DFT results

CaMg8Cu4 [I4/mmm]
functional: r²SCAN
Drude lifetime of the electrons at 300 K in r2SCAN, with any correction for spin-orbit coupling: 16.3 fs
phonon-limited resistivity at 77 K by Ziman's formula in r2SCAN, with any correction for spin-orbit coupling: 1.69 μΩ cm
plasma energy in r2SCAN, with any correction for spin-orbit coupling: 5.32 eV
rise of the phonon-limited resistivity with temperature at 300 K in r2SCAN, with any correction for spin-orbit coupling: 0.364 % per K
ratio of the highest to the lowest resistivity by direction in r2SCAN, with any correction for spin-orbit coupling: 1.03
phonon-limited resistivity at 300 K along the best direction in r2SCAN, with any correction for spin-orbit coupling: 10.47 μΩ cm

Ni6AlGe [P4/mmm]
functional: r²SCAN
density: 8.53 g/cm³
energy above competing phases: 0 meV/atom
cohesive energy: 4.76 eV/atom
states at Fermi level: 0.65 per eV per atom

CdZn4Se5 [I-4]
functional: r²SCAN+rVV10
volume: 23.5 Å³ per atom

CoAl3O6 [R3]
functional: r²SCAN
density: 4.61 g/cm³
energy above competing phases: 24 meV/atom
cohesive energy: 6.03 eV/atom

GdTaSi [P4/nmm]
functional: r²SCAN
net moment: 2.57 μB per atom

CdSb2O6 [P-31m]
functional: G0W0 from r²SCAN
electrons' onset of fast impact ionisation by G0W0: 12.13 eV
computed band gap by G0W0, as the ionisation rates use it: 4.05 eV
holes' onset of fast impact ionisation by G0W0: 6.7 eV
lifetime of electrons 15 eV above the conduction bottom by G0W0: 4.38 fs
lab value: band gap = 3.48 eV (powder, diffuse reflectance)

AlAs
functional: PBEsol, with HSE06's band energies
acoustic phonons' share of the electrons' resistance, to the nearest 5%: 15 %
momentum relaxation time of electrons: 93 fs
electron mobility from full matrix elements, along the best axis: 500 cm²/(V s)
size of the Seebeck coefficient with 10¹⁸ electrons per cm³, by that model: 390 μV/K
electrons' density-of-states mass on HSE06's bands: 0.74 mₑ
acoustic phonons' share of the holes' resistance, to the nearest 5%: 25 %

AgAl3As2Te2 [Fmm2]
functional: HSE06
computed band gap: 1.79 eV

SrMg2F6 [P-31m]
functional: DD-r²SCANH with spin-orbit coupling
computed band gap: 13.43 eV

MnFeCo2(221) surface [P4/mmm]
functional: r²SCAN
surface energy: 2.71 J/m²

GeNb2O6 [C2/c]
functional: r²SCAN with independent particles and G0W0's gap
Abbe number: 15.1
spread of the onset of absorption between polarisations: 0.20 eV
electronic permittivity by independent particles: 5.38
limiting solar efficiency of a film 500 nm thick: 2.2 %
absorption coefficient at 589 nm: 0.00 per μm

TiO [P-62m]
functional: phonons alone in PBEsol, at 300 K
mean free path of electrons at 300 K: 21.5 nm

TiCo4Al3(11-20) surface [R-3m]
functional: r²SCAN
surface energy: 2.36 J/m²

MgGa2Se2S2 [R-3m]
functional: r²SCAN+rVV10
electrons' distance to the next band at their edge: 0.73 eV
holes' least distance to the next band, among the states near their edge: 0.00 eV
hole mass in the lightest direction: 1.76 mₑ
hole mass in the heaviest direction: 41.86 mₑ
distance from the holes' edge to the other spin's: 0.00 eV
holes' distance to the next band at their edge: 0.00 eV

MgAgBi [F-43m]
functional: r²SCAN+rVV10
density: 7.73 g/cm³
energy above competing phases: 43 meV/atom
cohesive energy: 2.64 eV/atom
states at Fermi level: 0.17 per eV per atom

spinel Y2CdSe4
functional: QSGW with the vertex
band gap by QSGW with the vertex: 2.24 eV
least direct gap by QSGW with the vertex: 2.24 eV